Computed values

When Co2CrFe3O8 [R-3m] is calculated with GGA-PBE (remark: not the ground state), the magnetic moment is 0.86 μB/atom. In experiments on CoFe1.5Cr0.5O4 (alloy, Fd-3m), the saturation moment per atom is 0.416 μB (5 K, SQUID hysteresis loop to 5 T).
We ran LDA on bismuth-site antimony (SbBi) in Bi2GeTe4 [R-3m] (1 out of 8) and found that its calculated widest gap near the Fermi level is 0.491 eV and its calculated gap between filled and empty levels is 0.491 eV. Experimentally, undoped Bi2GeTe4 (R-3m) has a band gap of 0.18 eV.
When natisite-type GeLi2O5Ti is calculated with GGA-PBE (remark: doubtful: it includes the strain energy of another functional's geometry), the formation energy is -2.30 eV/atom.
We ran PET-OMat-S (machine-learned potential) on O6Pb2VY [Amm2] and found that its volume is 16.2 Å³/atom.
When oxygen-site phosphorus (PO) (next to 1 Si) in HfO4Si [Cmmm] (P doping level: 6.25%) is calculated with GGA-PBEsol, the net spin moment of the cell is 1 μB and the largest spin moment on one atom is 0.263 μB.
We ran GGA-PBE on the neutral oxygen interstitial (O_i) in chalcopyrite As2GeZn [I-42d] (calculated in a cell of 32 atoms) and found that its largest shift of a host atom is 0.494 Å.
When an atomically thin sheet of NbS8Sn2W [Cm] (1-layer-thick film) is calculated with PBE+D3(BJ), the density of states within about 0.2 eV of the Fermi level is 0.370 states/eV per atom.
We ran AM05 on calcium-site lutetium (LuCa) in CaCsH3 [R-3m] (-1% biaxial strain in the (111) plane (indexed on the ordered cell), 1 in 7) (remark: doubtful: it includes the strain energy of another functional's geometry) and found that its substitution energy is 0.95 eV.
We ran GGA-PBEsol on NiAl2 [I4/mmm] and found that its density of states within about 0.4 eV of the Fermi level is 0.276 states/eV per atom.
We ran HSE06@PBE on a (0001) slab of alpha-quartz GeO2 (thickness t = 5.7 Å) and found that its electron affinity is 5.65 eV.
When a (010) slab of CGe2Si2Sn [Cm] (thickness t = 5.5 Å) is calculated with GGA-PBE, the mean distance to the nearest neighbour is 2.102 Å, the distance between the film's outermost nuclei is 4.761 Å and the shortest distance between two atoms is 1.790 Å.
We ran rSCAN on a sheet of Ga2TeSe [R3m] (3 layers) (remark: doubtful) and found that its ionization potential is 4.73 eV.
We ran AM05 on the (110) surface of MgCrO4 [I41/amd] (9.4 Å film) (remark: doubtful: it includes the strain energy of another functional's geometry) and found that its surface energy is 0.61 J/m2.
We ran GGA-PBEsol on the neutral carbon vacancy (VC) in CHfN3Zr3 [Amm2] (32-atom cell, chemical potentials of the pure elements) and found that its formation energy is 1.75 eV.
We ran GGA-PBEsol on P substituting for Ge in diamond-cubic Ge [Fd-3m] (6.25% P) and found that its calculated gap between filled and empty levels is 0.000 eV.
We ran LDA on a (11-20) slab of AlGaNP [R3m] (thickness t = 5.1 Å) (remark: doubtful: it includes the strain energy of another functional's geometry) and found that its surface energy is 0.98 J/m2.
When phosphorus-site sulfur (SP) in B6P [R-3m] (1 out of 4) is calculated with r²SCAN, the net spin moment of the cell is 0.998 μB and the largest spin moment on one atom is 0.351 μB.
We ran GGA-PBEsol on lacunar spinel GaNb4Se8 (remark: doubtful) and found that its density of states within about 0.4 eV of the Fermi level is 0.470 states/eV per atom.
When MgTe2Zn [R3m] is calculated with GGA-PBE, the calculated smallest direct gap is 1.601 eV.
When Cr5NbC6 [Pmmm] is calculated with rSCAN, the calculated band gap is 0.00 eV.
We ran LDA on a (001) slab of MnP-type TeZr (thickness t = 7.0 Å) and found that its work function is 4.04 eV.
When a neutral iron interstitial (Fe_i) in FeH6Sr2 [Fm-3m] (36-atom cell, chemical potentials of the pure elements) is calculated with r²SCAN+rVV10 (remark: doubtful: it includes the strain energy of another functional's geometry), the formation energy is 2.67 eV.
When a neutral O vacancy (site 4 of 4) in SiGe3O8 [C2] (24-atom cell) is calculated with r²SCAN, the calculated widest gap near the Fermi level is 4.551 eV and the calculated gap between filled and empty levels is 4.551 eV.
We ran r²SCAN on an atomically thin sheet of GeSSe [P3m1] (3-layer) (remark: doubtful: the gap is so narrow that the bands may be crossed or inverted) and found that its calculated smallest direct gap is 0.676 eV.